When antiferrodistortive SrTiO₃ ((001) biaxial strain, ε = -2.4%) is calculated with DFT-PBE (remark: doubtful), the average electron effective mass is 0.68 m_e. As measured, unstrained SrTiO3 (I4/mcm) has an electron mass of 1.5 m_e (single crystal, quantum oscillations). We ran DFT-PBEsol on Y₃Sc₂GaN₆ (space group No. 8) and found that its average electron effective mass is 0.21 m_e. We ran rVV10 on NaYF₄ (space group No. 166) and found that its average electron effective mass is 0.55 m_e. When Pb2SnTiO6 (space group R3m) (-0.8% uniaxial strain along [0001]) is calculated with DFT (LDA), the average electron effective mass is 0.86 m_e. We ran DFT-PBEsol on InB₂P₃ (space group No. 146) and found that its average electron effective mass is 0.37 m_e. We ran DFT-PBE on ScCu₃In₂O₆ (space group No. 12) (-2.25% strain applied along the [100] axis) and found that its average electron effective mass is 0.55 m_e. We ran DFT-PBE on AlB₄N₅ (space group No. 160) ((101̄0) biaxial strain, ε = -2%) and found that its average electron effective mass is 0.49 m_e. When Lu₂Si₂O₇ (space group No. 227) (+0.5% strain applied along the [110] axis) is calculated with MS2 (remark: doubtful), the average electron effective mass is 1.18 m_e. When Sn₅ZnO₆ (space group No. 8) is calculated with DFT (LDA), the average electron effective mass is 0.61 m_e. We ran revPBE on ordered ScIn₀.₅Ga₀.₅O₃ (space group No. 146) (-2% strain applied along the [0001] axis) and found that its average electron effective mass is 0.40 m_e. When Mg2Cd3Hg3Se8 (space group P222) is calculated with DFT-PBE, the average electron effective mass is 0.05 m_e. We ran DFT (LDA) on GeSi₂O₆ (space group No. 5) (+2.4% strain applied along the [001] axis) and found that its average electron effective mass is 0.52 m_e. We ran DFT-PBEsol on ScAlO₃ (space group No. 155) (remark: doubtful) and found that its average electron effective mass is 1.81 m_e. We ran PBE+U on ordered Hf₀.₂₅Ti₀.₇₅O₂ (space group No. 65) ((100) biaxial strain, ε = +3%) and found that its average electron effective mass is 1.16 m_e. When ZrPtS₄ (space group No. 12) is calculated with r2SCAN+rVV10, the average electron effective mass is 0.41 m_e. When P4S5 (space group P21/m) (+1.5% uniaxial strain along [001], other dimensions held) is calculated with r2SCAN+D3(BJ) (remark: doubtful), the average electron effective mass is 0.88 m_e. We ran DFT-PBE on cubic CdF₂ (pressure: 8 GPa) and found that its average electron effective mass is 0.39 m_e. As measured, CdF2 (Fm-3m) at ambient pressure has an electron mass of 0.4 m_e. We ran DFT-PBEsol on InAlO₃ (space group No. 194) (+2% biaxial strain parallel to (0001), zero out-of-plane strain) and found that its average electron effective mass is 0.25 m_e. We ran DFT-PBEsol on HfGe₂SiO₈ (space group No. 47) and found that its average electron effective mass is 0.34 m_e. When NaLiS2 (space group P3m1) (+1.5% biaxial strain in the (0001) plane) is calculated with TASK, the average electron effective mass is 0.73 m_e. When Al₇P₆As (space group No. 8) is calculated with DFT-PBEsol (remark: doubtful), the average electron effective mass is 0.32 m_e. When cubic BaTiO₃ (space group No. 221) ([001]–[110] shear strain: +2.25%) is calculated with DFT-PBEsol, the average electron effective mass is 0.56 m_e. As measured, unstrained BaTiO3 (phase not stated) has an electron mass of 10 m_e (smallest effective mass, slightly oxygen-deficient). When Li₃NbS₄ (space group No. 215) is calculated with DFT-r2SCAN, the average electron effective mass is 1.89 m_e. We ran DFT (LDA) on ordered MoS₁.₅Se₀.₅ (space group No. 164) ((0001) biaxial strain, ε = +2%) (remark: doubtful) and found that its average electron effective mass is 0.75 m_e.